Calculated properties

| compound | symmetry | measured | method | ΔE_f [eV atom⁻¹] |
|---|---|---|---|---|
| CCdFO3Rb | No. 187 | - | r2SCAN | -1.89 |
| cadmium sulfide CdS | No. 160 | CdS (hexagonal, P63mc): formation enthalpy = -149.4 kJ/mol, or -0.7742 eV/atom (298 K) | r2SCAN+rVV10 | -0.79 |
| gadolinium yttrium oxide Gd5Y11O24 | No. 1 | - | r2SCAN | -3.82 |
| Mg2In2Se5 | P-3m1 | - | r2SCAN+rVV10 | -1.03 |
| C2KO6Yb | No. 15 | - | r2SCAN | -2.20 |
| calcium indium molybdenum oxide CaInMo2O8 | No. 82 | - | r2SCAN+U | -2.26 |
| BaMg(CO3)2 | R-3c | formation enthalpy = -2351 kJ/mol (298.15 K, temperature dependence of the solubility product) | r2SCAN | -2.33 |
| ordered Hf0.5Zr0.5GeO4 | No. 119 | - | r2SCAN | -2.79 |
| Sc4AsTe3 | Cmmm | - | r2SCAN | -1.40 |
| thallium cerium bromide Tl2CeBr5 | No. 62 | - | r2SCAN+U | -1.65 |
| La2Ti3O9 | C2/m | - | r2SCAN | -3.54 |
| barium zinc hafnium sulfide Ba2ZnHfS5 | No. 36 | - | r2SCAN+rVV10 | -1.94 |
| hafnium molybdenum oxide HfMo2O8 | No. 164 | - | r2SCAN+rVV10 | -2.55 |
| manganese indium aluminum telluride MnInAlTe4 | No. 82 | - | r2SCAN+rVV10 | -0.51 |
| cesium samarium manganese selenide CsSmMnSe3 | No. 63 | - | r2SCAN+rVV10 | -1.69 |
| Ho2O7Sn2 pyrochlore | - | - | r2SCAN | -2.87 |
| CaN10Si7 | No. 7 | - | r2SCAN | -1.28 |
| calcium zinc oxide Ca4ZnO5 | No. 79 | - | r2SCAN | -2.84 |
| nickel phosphide Ni3P | No. 63 | Ni3P (I-4): formation enthalpy = -52.4 kcal/mol (298 K) | r2SCAN | -0.43 |
| CoDy2O14S2Te2 | No. 2 | - | r2SCAN+U | -2.15 |
| Cs6Fe2O5 | Cm | - | r2SCAN+U+rVV10 | -1.48 |
| Sc2Se2Te | No. 71 | - | r2SCAN+rVV10 | -1.76 |
| N3PSr2 | No. 64 | - | r2SCAN | -1.20 |
| α-Al2Ca3N4 | - | - | r2SCAN | -1.34 |
| ordered CuIn0.5Al0.5SeS | No. 1 | - | r2SCAN | -0.72 |
| barium hafnium zirconium oxide Ba3Hf2ZrO9 | No. 164 | - | r2SCAN | -3.63 |
| O8PVY2 | No. 119 | - | r2SCAN | -3.29 |
| double perovskite Cs2F6InNa | - | - | r2SCAN | -3.02 |
| ordered Mg0.9375Zn0.0625O | No. 123 | - | r2SCAN | -2.88 |
| ordered ScSe0.8S0.2 | No. 87 | - | r2SCAN | -1.87 |
| strontium lutetium oxide Sr3Lu4O9 | No. 146 | - | r2SCAN | -3.50 |
| Ge2O6Zr | No. 162 | - | r2SCAN | -2.44 |